Simulation summary

Q: What does HSE06 give for the neutral silver vacancy in monoclinic V2AgNaO4F4 in P2/c (periodic cell with 48 atoms)?
A: The theoretical widest gap near the Fermi level is 2.438 eV, the theoretical gap between filled and empty levels is 0.270 eV, the net spin moment of the cell is 1 μB and the largest spin moment on one atom is 0.296 μB.

Task: estimate the r2SCAN+D3(BJ) result for the neutral selenium vacancy (site 4 of 7) in triclinic Sn3Zr2S3Se7 in P1 (periodic cell with 30 atoms).
Answer: theoretical widest gap near the Fermi level 0.548 eV and theoretical gap between filled and empty levels 0.548 eV

Task: estimate the HSE06 result for a neutral Zn vacancy (site 1 of 2) in MgCdZn6Se8 in P-4m2 (32-atom cell) (remark: doubtful: a hybrid seldom loses a moment, so this one has probably kept a false state from its start).
Answer: theoretical widest gap near the Fermi level 2.256 eV, theoretical gap between filled and empty levels 0.000 eV, net spin moment of the cell 0.059 μB and largest spin moment on one atom 0.021 μB

Q: What does MS0 give for a neutral Se vacancy (site 1 of 3) in HfSn2Se6 in P-3m1 (36-atom cell) (remark: doubtful: the moment doesn't fit the electron count, so bands are partly filled on this k-mesh)?
A: The theoretical widest gap near the Fermi level is 0.329 eV and the theoretical gap between filled and empty levels is 0.000 eV.

Q: What does PBEsol give for a silicon dopant on a germanium site in tetragonal ZrGeO4 (zirconium orthogermanate) in I4_1/a (Si doping level: 10%)?
A: The theoretical widest gap near the Fermi level is 3.938 eV and the theoretical gap between filled and empty levels is 3.938 eV.

Task: estimate the PBEsol result for a germanium dopant on an aluminum site in tetragonal AlKSiO4 in I-4 (on 1 of 4 sublattice sites).
Answer: theoretical widest gap near the Fermi level 3.202 eV and theoretical gap between filled and empty levels 0.138 eV

Task: estimate the DD-r2SCANH result for Fe substituting for Mn in Mn2SCl2 in C2/m (1 in 12).
Answer: theoretical widest gap near the Fermi level 3.639 eV, theoretical gap between filled and empty levels 3.639 eV, net spin moment of the cell 1 μB and largest spin moment on one atom 4.553 μB

Task: estimate the HSE06 result for an antimony dopant on a sulfur site (site 2 of 3) in monoclinic Cd3Mg2S3Te2 in Cm (on 1 of 9 sublattice sites).
Answer: theoretical widest gap near the Fermi level 1.321 eV and theoretical gap between filled and empty levels 0.000 eV

Q: What does PBEsol give for a neutral Kr interstitial in K2ZnO2 in Ibam (30-atom cell)?
A: The theoretical widest gap near the Fermi level is 2.188 eV and the theoretical gap between filled and empty levels is 2.188 eV.

Task: estimate the evGW0@r2SCAN result for monoclinic Ga4CaO7 in C2/c.
Answer: theoretical widest gap near the Fermi level 5.114 eV and theoretical gap between filled and empty levels 5.114 eV

Task: estimate the DD-PBE0 result for a silver dopant on a strontium site in rhombohedral SrSnO3 (strontium tin oxide) in R-3c (Ag doping level: 12.5%).
Answer: theoretical widest gap near the Fermi level 3.145 eV, theoretical gap between filled and empty levels 0.000 eV, net spin moment of the cell 1 μB and largest spin moment on one atom 0.218 μB
Measurements on undoped SrSnO3 (Pnma) find an optical gap of 4.1 eV (roughly, an indirect gap, at an unstated temperature).

Task: estimate the v2-sregTM result for lanthanum zirconium oxide pyrochlore.
Answer: theoretical widest gap near the Fermi level 4.125 eV and theoretical gap between filled and empty levels 4.125 eV